Calculated properties

* HgP₂ (mercury phosphide) in No. 96, (100)-oriented surface, film 7.9 angstroms in thickness: HSE06 hybrid DFT computed E_g^dir 0.163 eV
* Au2 P1 Rb1 Se4 in No. 23: r2SCAN meta-GGA computed E_g^dir 1.452 eV
* germanium phosphide (GeP) in No. 164, two-dimensional (2D) nanosheet, N = 3 layers: HSE06+D3(BJ) computed E_g^dir 1.042 eV [observed: bulk GeP (C2/m): band gap 0.9 eV]
* ordered Ga₀.₂Al₀.₈N(100) in No. 82, film 3.5 angstroms in thickness: r2SCAN meta-GGA computed E_g^dir 1.104 eV
* strontium metatantalate (SrTa₂O₆) in No. 162, (10-11)-oriented surface, film 10.4 angstroms in thickness: HSE06 hybrid DFT computed E_g^dir 6.077 eV [observed: bulk SrTa2O6 (orthorhombic, Pnma): band gap 4.4 eV]
* cobalt phosphoselenide (CoPSe) in No. 29: HSE06 hybrid DFT computed E_g^dir 2.250 eV
* distorted perovskite calcium hafnium sulfide(100), film 13.9 angstroms in thickness: HSEsol computed E_g^dir 2.734 eV
* Sr₂CdSb₂ (strontium cadmium antimonide) in No. 36, (010)-oriented surface, film 8.8 angstroms in thickness: DFT (PBEsol) computed E_g^dir 0.570 eV
* NaReO4 in I41/a, (101) surface, 9.8 Å film: HSE06@PBE computed E_g^dir 5.427 eV
* ordered Mg₀.₄Cd₀.₂Zn₀.₄Se in No. 119: DFT (PBEsol) computed E_g^dir 1.361 eV
* HfGeSi2O8 in Cmm2, (100) surface, 9.2 Å film: HSE06 hybrid DFT computed E_g^dir 2.943 eV
* W2Mo3S2Se8 in Cm, sheet, 1 layer: HSE12s computed E_g^dir 1.852 eV, harmonic mean of the directional hole effective masses 0.451 m_e
* Ba2GeO2S2 in P21/m, (010) surface, 9.2 Å film: HSE06 hybrid DFT computed E_g^dir 4.287 eV
* Ge1 In1 Sb1 Te4 in No. 160, two-dimensional (2D) nanosheet, 1-layer: HSE03 computed E_g^dir 1.030 eV
* triclinic thallium antimony sulfide: HSE06 hybrid DFT computed E_g^dir 2.233 eV [observed: smallest direct gap 1.69 eV (300 K, reflectivity)]
* LiAuS2 in C2/m, (100) surface, 10.1 Å film: HSE06 hybrid DFT computed E_g^dir 2.074 eV
* Na₂ZrSe₃ (sodium zirconium selenide) in No. 12, (010)-oriented surface, film 17.9 angstroms in thickness: HSE06 hybrid DFT computed E_g^dir 1.863 eV
* Cl1 I1 Zr1 in No. 12: HSE06+D3 computed E_g^dir 1.097 eV
* Br1 Cl1 Zr1 in No. 160, two-dimensional (2D) nanosheet, N = 2 layers: r2SCAN meta-GGA computed E_g^dir 1.394 eV
* C6 Fe1 N6 Pb2 in No. 147: HISS computed E_g^dir 5.329 eV
* ScInS₂ (scandium indium sulfide), (11-20)-oriented slab, film thickness ~7 Å, plane indexed on the ordered lattice, O replacing the outermost S atoms: DFT (PBEsol) computed E_g^dir 1.571 eV
* As4 Ga4 In1 N1(010) in No. 8, film 5.9 angstroms in thickness: HSE06 hybrid DFT computed E_g^dir 1.466 eV
* F1 Nb1 O3 Rb2 in No. 107: HSE06 hybrid DFT computed E_g^dir 3.917 eV, harmonic mean of the directional hole effective masses 1.597 m_e
* Sr-Au-Bi compound SrAuBi in No. 186, (11-20)-oriented surface, film 9.6 angstroms in thickness: HSE06 hybrid DFT computed E_g^dir 0.157 eV
* Ba3 Po1 Se2 in No. 164: r2SCAN meta-GGA computed E_g^dir 2.130 eV
* LaBiO4 in C2/c, (001) surface, 4.1 Å film: HSE12 computed E_g^dir 2.991 eV
* BaSn₂Te₃ (barium tin telluride) in No. 26, (110)-oriented surface, film 8.2 angstroms in thickness: HSE06 hybrid DFT computed E_g^dir 1.500 eV
* lutetium orthovanadate (LuVO₄) in No. 13, (001)-oriented surface, film 10.1 angstroms in thickness: HSE06 hybrid DFT computed E_g^dir 3.876 eV [observed: bulk LuVO4 (I41/amd): band gap 3.79 eV (normal-incidence reflectance maximum)]
* Cd3 Pb1 Se2 Te2 in No. 38: HSE06 hybrid DFT computed E_g^dir 2.053 eV
* Cd1 Ge2 O5(010) in No. 2, film 9.9 angstroms in thickness: HSEsol computed E_g^dir 3.295 eV
* Sb2 Si1 Te4 in No. 166, two-dimensional (2D) nanosheet, N = 2 layers: r2SCAN+rVV10 computed E_g^dir 0.414 eV
* Ge2 Si3 Sn1(100) in No. 119, 8.0 Å slab, dangling bonds saturated with H: DFT-LDA computed E_g^dir 0.725 eV